Calculations on BaLaAuSi3 [Amm2] with DFT (PBEsol) yield a calculated energy band gap of 0.00 eV.
With r2SCAN+rVV10, we obtain for τ-MnAl a total magnetic moment per atom of 1.32 μ_B/atom.
Calculations on Pd$_{4}$GeSi [#174] with LAK yield a density of states N(E) averaged over approximately E$_{F}$ ± 0.4 eV of 0.198 states/eV per atom.
With r2SCAN meta-GGA, we obtain for Zr3Ti4N7 [C2/m] a cell volume per atom of 10.7 Å^3/atom.
With DFT (PBE), we obtain for Mn$_{2}$SeTe [#160] (magnetic moments reversed on every other (0001) plane) (remark: doubtful: it includes the strain energy of another functional's geometry) a total energy relative to the ferromagnetically initialized calculation of -177.4 meV per Mn atom.
Calculations on VMoC$_{2}$ [#166] with DFT (PBEsol) yield a density of states N(E) averaged over approximately E$_{F}$ ± 0.2 eV of 0.554 states/eV per atom and a mean Fermi velocity ⟨v$_{F}$⟩ of 5.177 10⁵ m/s.
Experimentally, In0.25Ga0.75N (alloy, wurtzite, P63mc) has a band gap of 2.71 eV (film, spectroscopic ellipsometry). Calculations on InGa$_{3}$N$_{4}$ [#187] with DFT-LDA yield a calculated E$_{g}$^dir of 0.730 eV.
With LDA (VWN), we obtain for SnGeSTe [#160] a direction-averaged hole mass m$_{h}$ (harmonic mean) of 0.164 m0.
Calculations on B2 CoAl [Pm-3m] with r2SCAN+rVV10 yield a cell volume per atom of 11.2 Å^3/atom.
With DFT (PBE), we obtain for HfZrTiO$_{6}$ [#156] a direction-averaged hole mass m$_{h}$ (harmonic mean) of 0.723 m0.
With PBE+D4, we obtain for Ga$_{2}$PSb [#115] (+1% biaxial strain parallel to (001)) a cell volume per atom of 24.4 Å^3/atom.
Calculations on ScAgTi$_{2}$O$_{6}$ [#121] with MACE-MPA-0+D3(BJ) (machine-learned potential) yield a cell volume per atom of 10.8 Å^3/atom.
Calculations on Ga4TeSeS2 [P3m1] with SevenNet-0+D3(BJ) (machine-learned potential) yield a frequency of the lowest Γ-point optical mode (negative values denote imaginary frequencies) of 17.47 cm⁻¹.
Calculations on InAlPSb [#160] (+1% biaxial strain parallel to (0001)) with r2SCAN meta-GGA yield a frequency of the lowest Γ-point optical mode (negative values denote imaginary frequencies) of 55.28 cm⁻¹.
With DFT (PBEsol), we obtain for ScCrO$_{3}$ [#99] (external pressure of 6 GPa) a cell volume per atom of 10.6 Å^3/atom.
Calculations on SrSnSe$_{2}$ [#227] with DFT (PBE) yield a direction-averaged hole mass m$_{h}$ (harmonic mean) of 0.670 m0 and a ΔE relative to the R$\bar{3}$m configuration of -0.050 meV per atom.